hexagonal rhenium diboride, uniaxial strain ∥ [1-100]: +1% / PET-OMat-S (machine-learned potential) / volume 9.2 Å³ per atom; vs measured: unstrained ReB2 (P63/mmc): volume 9.08 Å³/atom (diffraction)
ScCu2InO4 (space group C2/m, #12) / PBEsol / volume 13.2 Å³ per atom
ordered Zr0.25Ti0.75O2 (space group P2/m, #10) / PBEsol / volume 10.9 Å³ per atom
ordered In0.25Ga0.75P (space group R3m, #160) / SevenNet-0 (machine-learned potential) / volume 22.2 Å³ per atom